Computed values

We ran r2SCAN+rVV10 on Mg$_{2}$NiH$_{4}$ (C2/c, #15) and found that its bulk modulus B$_{0}$ is 60 GPa.
We ran GGA-PBE on BeTiN2 (P3m1) and found that its D$_{calc}$ is 3.94 g/cc and its energy of cohesion is 6.10 eV per atom.
When KNaSb2S4 (P1) is calculated with HSE, the theoretical band gap E$_{g}$ is 2.21 eV.
When KPt$_{4}$As$_{2}$ (Cmmm, #65) is calculated with r²SCAN, the net magnetization is 0.00 Bohr magnetons per atom.
When Cr3Mn4C3 (P63mc) is calculated with GGA-PBE, the D$_{calc}$ is 7.52 g/cc, the energy above the convex hull of competing phases is 17 meV atom⁻¹, the energy of cohesion is 5.24 eV per atom and the Fermi-level density of states is 0.91 per eV per atom.
We ran r²SCAN on CrPu2VO6 (P21/c) and found that its D$_{calc}$ is 9.89 g/cc, its energy above the convex hull of competing phases is -4 meV atom⁻¹ and its energy of cohesion is 6.22 eV per atom.
When MnF3 (P21/c) is calculated with r2SCAN+U, the V/N is 13.0 Å3/atom. When MnF3 (C2/c) is measured, the volume is 12.55 Å³/atom (diffraction).
We ran r2SCAN+rVV10 on NH$_{4}$Br$_{2}$ (P4/nmm, #129) and found that its net magnetization is 0.00 Bohr magnetons per atom.
When GdPtZn (Pnma, #62) is calculated with GGA-PBE, the net magnetization is 0.00 Bohr magnetons per atom.
We ran GGA-PBE on orthorhombic Co₅PrP₃ (Cmcm, no. 63) and found that its D$_{calc}$ is 7.44 g/cc and its Fermi-level density of states is 0.76 per eV per atom.
When AgSbCl$_{6}$ (R$\bar{3}$, #148) is calculated with r²SCAN, the net magnetization is 0.00 Bohr magnetons per atom.
When C$_{3}$HS$_{5}$Cl (P1, #1) (element: C) is calculated with r2SCAN, with a core hole, the mean C 1s core-level binding energy from core-hole calculations is 284.67 eV and the range of C 1s core-level binding energies across sites is 0.83 eV.
When Cs3CuC4 (R-3m) is calculated with r²SCAN, the formation energy is 0.21 eV per atom.
When MnCoGa$_{2}$ (P$\bar{3}$m1, #164) is calculated with r²SCAN, the formation energy is -0.22 eV per atom.
We ran GGA-PBE on VRu$_{2}$Si$_{2}$ (C2/m, #12) and found that its theoretical band gap E$_{g}$ is 0.00 eV.
When ordered Cs$_{0.5}$Rb$_{0.5}$Te (P$\bar{6}$2m, #189) is calculated with HSE, the theoretical smallest valence-to-conduction band separation at the same k-point is 1.73 eV.
We ran GGA-PBE on pyrophanite (MnTiO$_{3}$) (R$\bar{3}$, #148) and found that its max. atomic moment is 3.92 μ_B, its magnetization is 0.00 T and its min(E$_{non}$-FM) − E$_{FM}$ is -78 meV per magnetic atom. As measured, it has an ordered moment of 4.6 μB (for Mn, neutron diffraction).
When CsLuCdTe$_{3}$ (Cmcm, #63) is calculated with HSE, the net magnetization is 0.00 Bohr magnetons per atom.
When orthorhombic SmSb₂Te (Cmcm, no. 63) is calculated with r²SCAN (remark: 4f moments left out), the net magnetization is 0.00 Bohr magnetons per atom.
When AsI$_{3}$ (P2$_{1}$2$_{1}$2$_{1}$, #19) is calculated with r2SCAN+D4, the D$_{calc}$ is 4.60 g/cc and the energy above the convex hull of competing phases is 23 meV atom⁻¹. As measured, AsI3 (hexagonal, R-3) has a density of 4.73 g/cm³ (298 K).
When YbMg2Sb2 (P-3m1) is calculated with r2SCAN+rVV10, the formation energy is -0.84 eV per atom.
We ran PBEsol+DMFT at 600 K with a fixed double counting on MnBe (Pm$\bar{3}$m, #221) (double counting: fixed, kelvin: 600) and found that its spectral weight on magnetic ions normalised to the total at the poorer edge of the DMFT energy gap, assigned 0 if there is no gap or a broad band sets it is 0.0 %.
When Ti$_{8}$O$_{11}$ (C2/m, #12) is calculated with r2SCAN+U, the D$_{calc}$ is 4.38 g/cc.
When Fe$_{6}$C (C2/m, #12) is calculated with r²SCAN, the D$_{calc}$ is 7.54 g/cc, the energy above the convex hull of competing phases is 95 meV atom⁻¹, the energy of cohesion is 4.99 eV per atom and the Fermi-level density of states is 0.43 per eV per atom.